Ti(SO4)(OH)2 (P-1); r2SCAN meta-GGA; heat of formation: -1.84 eV/atom
cubic SrTiF6 (Fm-3m); a hybrid's calculation of manganese's light (HSE06 ΔSCF on r2SCAN+U's structure, scaled to measurement); luminescence energy of divalent manganese: 2.42 eV
rhombohedral Ti2Tc2O11 (R-3m); r2SCAN+rVV10; calculated band gap: 2.32 eV
monoclinic PdV2O6 (C2/c); r2SCAN+U+rVV10; crystallographic density D_x: 4.13 g/cm^3; decomposition energy ΔE_d (compound minus competing phases): 40 meV/atom
Ca3TeO6 (P-31c); HSE06 hybrid DFT; calculated band gap: 5.05 eV
NiPdTe (P4/nmm), (001) surface, no spin; r2SCAN+rVV10; specific surface energy: 0.70 J/m^2
triclinic Mn2Si4O11 (P-1); r2SCAN+U+rVV10; G-modulus: 29 GPa; Young's modulus E: 76 GPa
Ca15Mg6Sb4As2S12 (C2/m); r2SCAN+rVV10; heat of formation: -1.82 eV/atom
rock-salt BaTe (100) (Fm-3m); the study of adsorption in HSE06+D4 (starting from r2SCAN+rVV10's structures); adsorption energy ΔE_O calculated with HSE06+D4: 1.50 eV; adsorption energy ΔE_S calculated with HSE06+D4: 0.17 eV; ΔE_O* − ΔE_S* at the HSE06-D4 level: 1.33 eV
tetragonal Ta4N5 (I4/m); r2SCAN meta-GGA; net spin moment: 0.00 μ_B/atom
orthorhombic Th2P2Te (Pnma); r2SCAN meta-GGA; heat of formation: -1.51 eV/atom
orthorhombic Mn2Si (Cmcm); r2SCAN meta-GGA; crystallographic density D_x: 5.97 g/cm^3; decomposition energy ΔE_d (compound minus competing phases): 43 meV/atom; cohesive energy: 4.01 eV/atom; density of states at the Fermi energy: 0.46 per eV per atom [lab value: Mn2Si (phase not stated): density = 6.2 g/cm³ (288 K)]